First-principles data

In experiments on CaF2 (Fm-3m), the band gap is 12.0 eV (fluorite). Calculations on calcium fluoride (CaF2) (space group Fm-3m) with DFT (PBE) yield a calculated band gap of 7.12 eV. Measurements on unstrained GaS (P63/mmc) find a band gap of 2.55 eV (derivative of transmittance and reflectance spectra). With HSE06@PBE, we obtain for hexagonal gallium(II) sulfide (-0.8% biaxial strain in the (0001) plane) a calculated band gap of 2.31 eV. With vdW-DF2, we obtain for Sc5GaN6 (space group C2/m) (+3% shear strain between [001] and [010]) a calculated band gap of 0.40 eV. With GW (G0W0 from PBE), we obtain for ZnMgGe2O6 (space group R3) a calculated band gap of 5.40 eV. Experimentally, RbCl (Fm-3m) has a band gap of 8.3 eV. With HSE06 hybrid DFT, we obtain for rock-salt RbCl (space group Fm-3m) a calculated band gap of 6.27 eV. Calculations on AlAgRuTa (space group F-43m) with DFT (PBE) yield a calculated band gap of 0.00 eV. Calculations on InScY2N4 (space group R3m) (-1.5% biaxial strain in the (0001) plane) with vdW-DF-C09 yield a calculated band gap of 0.64 eV. With DFT (PBE), we obtain for Co3La2 (space group Cmce) a calculated band gap of 0.00 eV. With DFT (PBEsol), we obtain for Al2Cd2InScO8 (space group Pm) (at 3 GPa) a calculated band gap of 1.55 eV. Calculations on GeHf3O8 (space group P2/m) with WC yield a calculated band gap of 2.47 eV. With GW (G0W0 from PBE), we obtain for lithium hexafluoroarsenate (LiAsF6) (space group R-3) (-3% uniaxial strain along [11-20]) a calculated band gap of 9.99 eV. Calculations on a 2D slab of Bi2Sb4Te9 (-1% biaxial strain in its plane) with HSE06@PBE yield a calculated band gap of 1.20 eV. Calculations on calcium chromite spinel (spins alternating (001) planes) with DFT (PBEsol) yield a calculated band gap of 1.38 eV. Calculations on Ni3CoGeSi3 (space group Pm) (on the lattice of PdNi3GeSi3) with BLYP yield a calculated band gap of 0.00 eV. With HSE06@PBE, we obtain for ordered Cd0.5Zn0.5Te (space group R3m) (+2% biaxial strain in the (0001) plane) a calculated band gap of 1.23 eV. Calculations on Fe2Sr2OS2F2 (space group I4/mmm) (-1% uniaxial strain along [100]) with DFT (PBE) yield a calculated band gap of 0.00 eV. With r2SCAN+rVV10, we obtain for a 2D slab of NiHgCl4 a calculated band gap of 2.43 eV. With DFT (PBEsol), we obtain for Au2AgInSn (space group P-6m2) a calculated band gap of 0.00 eV. With DFT (PBE), we obtain for CdTl2GeTe4 (space group I-42m) (-1% uniaxial strain along [001]) a calculated band gap of 0.41 eV. Calculations on alpha-potassium carbonate (space group P6_3/mmc) with HSE06@PBE yield a calculated band gap of 5.08 eV. Calculations on Cd2AsCl (space group P3m1) (+1% biaxial strain in the (0001) plane) with B3LYP yield a calculated band gap of 0.00 eV. Calculations on V2Hf2GeSi (space group P4mm) with PW91 yield a calculated band gap of 0.00 eV. In the lab, unstrained Ti3AlC2 (MAX phase, P63/mmc) shows a band gap of 0 eV (a metal, no gap). Calculations on titanium aluminum carbide 312 MAX phase (+3% uniaxial strain along [11-20], other dimensions held) with DFT (PBE) yield a calculated band gap of 0.00 eV. Calculations on SnSi2O6 (space group C2) with rSCAN yield a calculated band gap of 3.85 eV. With PBEsol+D3(BJ), we obtain for Bi2SnSb2Te7 (space group P-3m1) (remark: doubtful: the gap is so narrow that the bands may be crossed or inverted) a calculated band gap of 0.14 eV. With HSE06@PBE, we obtain for a 2D slab of MoSSe (+2.4% biaxial strain in its plane) a calculated band gap of 1.91 eV. As measured, unstrained Zr0.5Ti0.5O2 (alloy, Pbcn) has a band gap of 3.65 eV (diffuse reflectance at room temperature). With GLLB-SC, we obtain for ordered Zr0.5Ti0.5O2 (space group I-4m2) (on the lattice of HfZrO4) a calculated band gap of 4.22 eV. With DFT (PBE), we obtain for Cu3NiPt2 (space group P-3m1) (-2% biaxial strain in the (0001) plane) a calculated band gap of 0.00 eV. Calculations on ZrHfGeO6 (space group P3m1) with DFT (PBE) yield a calculated band gap of 2.02 eV. Calculations on Pb2MgTeO6 (space group P4/mmm) (P4/mmm order with 33% unlike pairs) with HSE06@PBE yield a calculated band gap of 1.17 eV. Experimentally, unstrained TiO2 (rutile, P42/mnm) has a band gap of 3.1 eV. Calculations on rutile titanium dioxide (space group P4_2/mnm) (-0.75% biaxial strain in the (001) plane) with PBE0 yield a calculated band gap of 4.02 eV. With revTPSS, we obtain for Pb2TiReO6 (space group Fm-3m) (on the lattice of Ca2TiReO6) a calculated band gap of 0.00 eV.